Simulation summary

HSE06@PBE gives a (010)-oriented InGaAlP3 surface (Cm) (8.0 Å thick film) a computed min. direct gap of 2.321 eV.

MS2 predicts that ScGe2SbTe5 (P3m1) has a computed width of the largest electronic gap close to E_F of 0.435 eV and a computed E_gap (HOMO-LUMO) of 0.435 eV.

LDA gives Cd4S2TeSe (Pm) (remark: doubtful: the gap is so narrow that the bands may be inverted) a hole conductivity effective mass (directional harmonic mean) of 0.122 m0.

LDA predicts that a neutral C-on-Si antisite (site 4 of 4) in Si6CGe5 (Pmm2) (48-atom cell, from the pure elements) (remark: doubtful: it includes the strain energy of another functional's geometry) has a formation energy of 2.51 eV.

PBE gives CdSnAs2 (R-3m) a mean density of states in a window of roughly ±0.4 eV centred on E_F of 0.502 states/eV per atom.

PBE+D3 gives Ba3Sr3PbSnO2 (P-4m2) a mixing enthalpy with respect to P4/mmm Sr6PbSnO2 and P4/mmm Ba6PbSnO2 of 21.49 meV per atom.

optB88-vdW gives a (010)-oriented CoNiCu surface (Imm2) (8.8 Å thick film) a specific surface energy of 2.42 J/m².

LDA gives orthorhombic GeS (Pnma) a V/N of 19.5 Å^3/atom. Experiment gives it a volume of 20.48 Å³/atom (diffraction).

PET-OMat-S (machine-learned potential) gives 1T'-MoTe2 (remark: doubtful: it includes the strain energy of another functional's geometry) an enthalpy of formation of -0.24 eV/atom. When it is measured, the formation enthalpy is -84 kJ/mol (powder, 298.15 K, quoted from O'Hare and Hope).

LDA gives the (110) surface of In (Im-3m) (13.1 Å film) a specific surface energy of 0.53 J/m². Measurements on In (I4/mmm) find a mean surface energy of 0.63 J/m² (generally measured just below the melting point).

SevenNet-l3i5 (machine-learned potential) gives Rb2N2O3Se3 (Pm) a V/N of 28.3 Å^3/atom.

SevenNet-0 (machine-learned potential) predicts that a neutral Ti vacancy (site 1 of 2) in ZrTi3O8 (C222) (36-atom cell, from the pure elements) has a formation energy of 12.70 eV.

PBE predicts that a neutral Zr vacancy in ZrTiN (Cmmm) (24-atom cell, from the pure elements) (remark: doubtful: it includes the strain energy of another functional's geometry) has a formation energy of 3.73 eV.

HSE06 predicts that a sheet of HfSnPt2S8 has an E_vac − E_VBM of 6.93 eV.

vdW-DF2 predicts that Pb2CaWO6 (I4/m) has a V/N of 15.4 Å^3/atom.

PBEsol predicts that Ta3Nb2C5 (Immm) (remark: doubtful) has a mean density of states in a window of roughly ±0.4 eV centred on E_F of 0.325 states/eV per atom.

PBEsol gives Zn on the Al site (Zn_Al) (next to 3 As and 1 P) in GaAl2P2As (P3m1) (1 out of 8) a substitution energy E_sub of 1.17 eV.

PBE+D3(BJ) predicts that a neutral Te-on-Mo antisite (Te_Mo) (next to 3 S and 3 Te) in WMoS3Te (P3m1) (supercell of 36 atoms) has an average nearest-neighbor outward relaxation at the defect site of 0.226 Å and a maximum host-atom displacement Δr_max of 0.348 Å.

PET-OMAD-S (machine-learned potential) predicts that the (11-20) surface of In2GaAl2As5 (R3m) (6.3 Å film) has a specific surface energy of 0.64 J/m².

HSE06@PBE gives a sheet of 1T-HfS2 (P-3m1) (2 layers) a computed band gap of 2.04 eV. In experiments on HfS2 (P-3m1), the band gap is 1.96 eV (n-type).

PBEsol predicts that ZrTiInN (P-6m2) has a mean density of states in a window of roughly ±0.4 eV centred on E_F of 0.501 states/eV per atom.

PBEsol+U+D3(BJ) gives Ag on the Zn site (Ag_Zn) (site 2 of 2) in MgZnO2 (R3m) (1 out of 8) a total magnetic moment per cell of 0.998 Bohr magnetons and a highest spin moment of any atom of 0.325 Bohr magnetons.

PBE predicts that VPtNi (Imm2) has a mean density of states in a window of roughly ±0.4 eV centred on E_F of 0.859 states/eV per atom, a shear modulus (VRH average) of 100.9 GPa and a Hill-averaged Young's modulus of 264.3 GPa.

r²SCAN predicts that a (110)-oriented Pb2MgSeTe2 surface (I4mm) (12.6 Å thick film) has a mean nearest-neighbor separation of 2.864 Å, a slab thickness between the outermost nuclei of 9.808 Å and a separation of the closest pair of atoms of 2.655 Å.

PBE+D3(BJ) gives Al2TeSe (R3m) a lattice parameter a of 3.901 Å and a length of lattice vector c of 24.92 Å.

SCAN predicts that a neutral missing Na atom (v_Na) in NaLiPt4 (F-43m) (supercell of 24 atoms) (remark: doubtful) has a mean density of states in a window of roughly ±0.4 eV centred on E_F of 0.432 states/eV per atom.

HSE06@PBE predicts that a (010)-oriented Ga2Al2P3As surface (Cm) (5.9 Å thick film) has a computed band gap of 1.76 eV.

PBEsol gives the neutral H interstitial (H_i) in CuAu-ordered GaAlN2 (P-4m2) (supercell of 32 atoms) a computed width of the largest electronic gap close to E_F of 2.663 eV and a computed E_gap (HOMO-LUMO) of 0.000 eV.

PBEsol gives Se on the Cl site (Se_Cl) (next to 3 Hf and 3 N) in a sheet of HfZrN2Cl2 (1 out of 8) a total magnetic moment per cell of 1 Bohr magnetons and a highest spin moment of any atom of 0.307 Bohr magnetons.

PBEsol predicts that a (110)-oriented VFeCoSi surface (F-43m) (4.0 Å thick film) has a workfunction of 4.47 eV.

MACE-MPA-0+D3(BJ) (machine-learned potential) gives NaLaHfZrO6 (I-4) a maximum zone-centre phonon frequency ω_max of the modelled cell of 788.0 1/cm.

PBE gives a (11-20) film of VB2 (roughly 8 Å in thickness, outermost V sites occupied by Cr) a workfunction of 5.57 eV.